First-principles data

Crystal, Symmetry, System, Method, Remark, Highest zone-center phonon [cm⁻¹], experiment
TiTaCN, P3m1, -, PET-OMat-S (machine-learned potential), without LO-TO splitting, 724, -
ferroelectric lithium metaniobate, R3c, -, PBEsol, without LO-TO splitting, 877, "LiNbO3 (R-3): highest zone-centre phonon 738 cm⁻¹ (powder, Raman scattering)"
Ti3InGe, Pm-3m, -, PBEsol, without LO-TO splitting, 479, -
MgHgS2, P-4m2, -1% biaxial strain in the (001) plane, PBEsol, without LO-TO splitting, 348, -
KZnSb, P-6m2, -, PBEsol, without LO-TO splitting, 211, -
CdIn2, Fm-3m, -, PBEsol, without LO-TO splitting, 120, -
Ta2Nb3, R-3m, -, PET-OMat-S (machine-learned potential), without LO-TO splitting, 185, -
rock-salt sodium bromide, Fm-3m, +2% strain applied along the [001] axis, PBEsol, without LO-TO splitting, 142, "NaBr (Fm-3m): highest zone-centre phonon 135 cm⁻¹ (film, far-infrared transmission)"
NaNCO, R3m, +0.75% isotropic strain within the (0001) plane, PBEsol, without LO-TO splitting, 2264, -
PbHgO2, R-3m, -, SevenNet-l3i5 (machine-learned potential), without LO-TO splitting, 589, -
L12 PdCu3, Pm-3m, -, PET-OMAD-S (machine-learned potential), without LO-TO splitting, 244, -
TiSiC2, P-4m2, -, PBEsol, without LO-TO splitting, 762, -
L12 TiPd3, Pm-3m, -, PBEsol, without LO-TO splitting, 220, -
NaCl-type rubidium hydride, -, -, PET-OMAD-S (machine-learned potential), without LO-TO splitting, 405, -
MgCdTe2, P3m1, -, PBEsol, without LO-TO splitting, 265, -
CaCl2, Fm-3m, -, PBEsol, without LO-TO splitting, 195, -
hexagonal close-packed elemental magnesium, -, -, r2SCAN, without LO-TO splitting, 264, "highest zone-centre phonon 241 cm⁻¹ (hcp, 290 K, Γ3+ mode, from force-constant fit to measured phonon data)"
ScInAlN3, P3m1, -, PBE, without LO-TO splitting, 648, -
SiGe, P-3m1, -, PBEsol, without LO-TO splitting, 479, "Si0.5Ge0.5 (diamond-type random alloy, Fd-3m): highest zone-centre phonon 490 cm⁻¹ (film, 300 K, Raman scattering)"
tetragonal lead(II) titanate, P4mm, at 10 gigapascals, PET-OMAD-S (machine-learned potential), without LO-TO splitting, 583, "PbTiO3 (tetragonal perovskite, P4mm) at ambient pressure: highest zone-centre phonon 626.8 cm⁻¹ (ceramic, 300 K, unpolarised Raman)"
rock-salt baria, Fm-3m, -, PET-OMAD-S (machine-learned potential), without LO-TO splitting, 85, highest zone-centre phonon 146 cm⁻¹ (infrared TO mode)
In2PAs, R-3m, -, MACE-MPA-0 (machine-learned potential), without LO-TO splitting, 187, -
AgCuSn2, Pmm2, -, PBEsol, without LO-TO splitting, 203, -
cubic gallium monophosphide, -, -, LDA, without LO-TO splitting, 365, "highest zone-centre phonon 367.3 cm⁻¹ (zinc blende, 300 K, Raman scattering)"